Simulation summary

| formula | space group | system | theory | remark | result | experiment |
|---|---|---|---|---|---|---|
| BaYF5 | C2/c | - | r2SCAN+D3(BJ)-ATM | - | calculated maximum gap around the Fermi energy 8.175 eV; calculated energy of the lowest unoccupied state relative to the highest occupied state 8.175 eV | - |
| (010)-oriented TiPt2 surface | Immm | 11.3 Å film | MEAM (force field) | - | γ_surf 2.99 J/m² | - |
| (11-20)-oriented RaPbTeO6 surface | P312 | 5.5 Å film | GAM | - | calculated energy gap 1.66 eV | - |
| NpOs2Si2 | I4/mmm | Pt substituting for Os, 1 in 10 | LDA | - | D(E) averaged from about 0.4 eV below to about 0.4 eV above EF 1.685 states/eV per atom; spin polarization P close to the Fermi level 69.23 %; total spin magnetic moment of the cell 16.52 Bohr magnetons; maximum site-projected spin moment 3.246 Bohr magnetons | - |
| HfTa2NbN4 | P3m1 | - | r2SCAN+SOC | - | D(E) averaged from about 0.2 eV below to about 0.2 eV above EF 0.204 states/eV per atom | - |
| Si4CGe3 | C2 | arsenic at the germanium position (site 3 of 3), 1 in 24 | r²SCAN | - | a-axis lattice constant 11.67 Å; lattice parameter b 5.252 Å; lattice constant c 10.41 Å; doped-site bond distance d_avg, averaged over the 4 nearest neighbours 2.434 Å; relative change in volume per atom -0.168 % | - |
| La2AgP2O | C2/m | (110) surface, 8.0 Å film | r2SCAN+D3(BJ) | - | ionisation energy 3.22 eV | - |
| (110)-oriented Sr2OTe surface | Cmcm | 12.2 Å film | HSE | - | ionisation energy 4.79 eV | - |
| Ti2TaSb | P42/mmc | neutral Ta-on-Sb antisite, 32-atom cell | r²SCAN | - | D(E) averaged from about 0.4 eV below to about 0.4 eV above EF 1.131 states/eV per atom | - |
| Sc3InAl4N8 | Pm | oxygen at the nitrogen position (site 3 of 8), 4.17% O | r²SCAN | - | total spin magnetic moment of the cell 1 Bohr magnetons; maximum site-projected spin moment 0.111 Bohr magnetons | - |
| WO2Cl2 (tungstyl chloride) | Cc | nanosheet, 2 layers | LDA | - | calculated smallest direct gap 1.976 eV | bulk WO2Cl2 (Cc): band gap 2.8 eV (UV-vis diffuse reflectance) |
| MgAg2TiSe4 | I-4 | neutral silver-on-titanium antisite defect, 32-atom cell, from the pure elements | r2SCAN+rVV10 | - | E_form 5.15 eV | - |
| (010)-oriented Sc6SbSe5 surface | C2/m | 17.4 Å film | r²SCAN | - | work function φ 3.05 eV | - |
| HfTiGe2O8 | Pm | N substituting for O (site 7 of 8), 1 in 32 | HSE | - | calculated maximum gap around the Fermi energy 3.406 eV; calculated energy of the lowest unoccupied state relative to the highest occupied state 3.406 eV; total spin magnetic moment of the cell 1 Bohr magnetons; maximum site-projected spin moment 0.731 Bohr magnetons | - |
| (10-10)-oriented Nb2ZnAl3 surface | P6_3/mmc | 8.9 Å film | HSE | doubtful: it includes the strain energy of another functional's geometry | γ_surf 2.01 J/m² | - |
| Nb3CN2 | P-62m | - | r²SCAN | - | a-axis lattice constant 5.173 Å; lattice constant c 2.860 Å; mass per unit volume 7.985 g/cm3; mean NN distance 2.240 Å; shortest nearest-neighbor distance 2.239 Å | - |
| Zr4Mn | I4/m | (110) surface, 11.0 Å film | MACE-MPA-0 (machine-learned potential) | - | γ_surf 1.33 J/m² | - |
| Mg2PdIn | P4/mmm | - | HSE | - | calculated energy gap 0.00 eV | - |
| Sc6BSe5 | C2/m | neutral selenium interstitial, 36-atom cell, from the pure elements | r²SCAN | - | E_form 2.16 eV | - |
| Pd2Cu2Sn | C2/m | nickel at the palladium position, 1 in 12 | r²SCAN | - | D(E) averaged from about 0.4 eV below to about 0.4 eV above EF 0.371 states/eV per atom | - |
| (11-20)-oriented MnPdS2 surface | R-3m | 9.3 Å film | N12 | - | D(E) averaged from about 0.2 eV below to about 0.2 eV above EF 0.719 states/eV per atom; spin polarization P close to the Fermi level -7.78 %; maximum site-projected spin moment 3.324 Bohr magnetons | - |
| BaSr2RhO5 | Immm | - | SevenNet-0 (machine-learned potential) | - | K0 100 GPa | - |
| RbGaPH | P3m1 | (11-20) surface, 7.9 Å film | r²SCAN | - | γ_surf 0.42 J/m² | - |
| (010)-oriented Y5ZrSb6 surface | C2/m | 19.3 Å film | GGA-PBEsol | - | calculated energy gap 0.00 eV | - |